First-principles data

Compound & Symmetry & System & Functional & Remark & Result & lab value \\
\hline
Fe$_{7}$Co & Im-3m, No. 229 & manganese at the cobalt position, 1/4 substitution & GGA-PBE & - & cell parameter a 5.683 Å; average of the 8 shortest interatomic distances from the doping site 2.452 Å; relative change in volume per atom -0.274 % & - \\
W$_{2}$MoS$_{4}$Se$_{2}$ & - & neutral selenium-on-tungsten antisite defect (next to 4 S and 2 Se) in a sheet, 27-atom supercell, referenced to the pure elements & PW91 & doubtful: it includes the strain energy of another functional's geometry & formation energy 6.13 eV & - \\
indium(III) arsenide & - & selenium at the arsenic position, 1/16 substitution & GGA-PBE & - & substitutional energy -0.11 eV & - \\
Mg$_{3}$Si$_{2}$GeN$_{6}$ & P31m, No. 157 & - & GGA-PBEsol & - & theoretical density 3.526 g/cm3; ⟨d$_{NN}$⟩ 1.802 Å; cell parameter a 5.415 Å; unit-cell edge length c 5.300 Å; mean shortest distance from Ge to any other atom 1.752 Å; mean shortest distance from Si to any other atom 1.645 Å & - \\
IrCoGe2 & P21 & (001) surface, 9.6 Å film & GGA-PBEsol & - & ⟨d$_{NN}$⟩ 2.400 Å; slab thickness between the outermost nuclei 7.971 Å; separation of the closest pair of atoms 2.326 Å & - \\
alpha-cristobalite germanium oxide & - & (001)-oriented surface, thickness t = 5.5 Å & GGA-PBE & - & ⟨d$_{NN}$⟩ 1.732 Å; slab thickness between the outermost nuclei 5.253 Å; separation of the closest pair of atoms 1.662 Å & - \\
MgCdS2 & P4/mmm & (110) surface, 15.9 Å film & HSE06@PBE & - & theoretical minimum direct band gap 2.198 eV & - \\
Ti2SiGe & P2/m & (110) surface, 6.8 Å film & GGA-PBE & - & mean density of states in a window of roughly ±0.2 eV centred on E$_{F}$ 0.805 states/eV per atom & - \\
gadolinium scandium oxide & Pnma, No. 62 & (001)-oriented surface, thickness t = 10.9 Å & GGA-PBEsol & - & theoretical E$_{gap}$ 2.85 eV & - \\
GaNbSi$_{2}$ & P2$_{1}$, No. 4 & (001)-oriented surface, thickness t = 5.0 Å & GGA-PBEsol & - & ⟨d$_{NN}$⟩ 2.545 Å; slab thickness between the outermost nuclei 3.518 Å; separation of the closest pair of atoms 2.534 Å & - \\
MnBi$_{2}$Te$_{4}$ & R-3m, No. 166 & sheet, 2-layer slab & rSCAN & - & ionization energy 4.76 eV & - \\
η-TiNi$_{3}$ & - & (0001)-oriented surface, thickness t = 10.3 Å & MEAM (force field) & - & γ$_{surf}$ 2.10 J m⁻² & - \\
Ir2RhCo9 & P-62m & - & PET-OMat-S (machine-learned potential) & - & polycrystalline transverse sound velocity 3.030 km s⁻¹; Debye temperature Θ$_{D}$ from the average sound velocity 438.6 K & - \\
TiSi & - & (100) film, about 13 Å thick, with Cu for the outermost Si & GGA-PBE & - & workfunction 3.04 eV & - \\
TiW$_{4}$ & R-3m, No. 166 & - & PET-OMat-S (machine-learned potential) & - & B$_{0}$ 252 GPa & - \\
Pt$_{3}$Ge & C2/m, No. 12 & (010)-oriented surface, thickness t = 11.7 Å & GGA-PBEsol & - & γ$_{surf}$ 2.05 J m⁻² & - \\
Hf$_{2}$ZrSe$_{6}$ & P-3m1, No. 164 & iodine at the selenium position (site 2 of 3), 1/24 substitution & GGA-PBE & doubtful: it includes the strain energy of another functional's geometry & substitutional energy 0.28 eV & - \\
Ta$_{2}$WMoN$_{4}$ & P-6m2, No. 187 & niobium at the tungsten position, 1/4 substitution & GGA-PBE & - & substitutional energy -2.04 eV & - \\
BiSbSTe2 & C2/m & (010) surface, 6.3 Å film & LDA & doubtful: it includes the strain energy of another functional's geometry & γ$_{surf}$ 0.47 J m⁻² & - \\
LiBeAs & P4/nmm, No. 129 & - & GGA-PBEsol & - & theoretical minimum direct band gap 1.273 eV & - \\
TaNbS$_{2}$Se$_{2}$ & Cm, No. 8 & sheet, 1 layer thick & PBE+D3(BJ) & - & workfunction 5.70 eV & - \\
NaScSTe & R3m, No. 160 & - & HSE & - & theoretical minimum direct band gap 2.158 eV & - \\
B2 cobalt monoaluminide & Pm-3m, No. 221 & (110)-oriented surface, thickness t = 8.0 Å & GGA-PBEsol & - & mean density of states in a window of roughly ±0.2 eV centred on E$_{F}$ 0.709 states/eV per atom & - \\
SnSi$_{5}$ & P3m1, No. 156 & - & PW91 & doubtful: the gap is so narrow that the bands may be crossed or inverted & theoretical E$_{gap}$ 0.10 eV & - \\
ordered PtSe$_{1.5}$Te$_{0.5}$ & P3m1, No. 156 & sheet, 2-layer slab & LDA & doubtful & mean density of states in a window of roughly ±0.2 eV centred on E$_{F}$ 0.242 states/eV per atom & - \\
CaPd2As2 & I4/mmm & (100) surface, 8.6 Å film & GGA-PBEsol & - & mean density of states in a window of roughly ±0.2 eV centred on E$_{F}$ 0.437 states/eV per atom & - \\
beta-NaFeO2-type magnesium silicon nitride & - & (100)-oriented surface, thickness t = 5.3 Å & PBE+D3 & - & theoretical minimum direct band gap 2.527 eV & MgSiN2 (Pna21): smallest direct gap 6.35 eV (film, optical transmittance) \\
ordered Ge$_{0.4}$Si$_{0.6}$ & Cm, No. 8 & - & GGA-PBEsol & - & cell parameter a 12.97 Å; lattice constant b 3.914 Å; unit-cell edge length c 9.579 Å; theoretical density 3.601 g/cm3; ⟨d$_{NN}$⟩ 2.375 Å; β (conventional cell) 119.5 deg & - \\
2H-copper(I) gallium oxide & - & (10-10)-oriented surface, thickness t = 7.6 Å & LDA & - & ⟨d$_{NN}$⟩ 1.840 Å; slab thickness between the outermost nuclei 6.725 Å; separation of the closest pair of atoms 1.807 Å & - \\
BN & P-6m2 & sheet, 4 layers & rev-vdW-DF2 & doubtful & CBM depth below vacuum 1.75 eV & BN (cubic, F-43m): electron affinity -0.3 eV \\
InGaSb2 & P3m1 & (11-20) surface, 6.7 Å film & GGA-PBEsol & - & γ$_{surf}$ 0.43 J m⁻² & - \\
D022 titanium trialuminide & I4/mmm, No. 139 & (100)-oriented surface, thickness t = 7.7 Å & GGA-PBE & - & mean density of states in a window of roughly ±0.2 eV centred on E$_{F}$ 0.757 states/eV per atom & - \\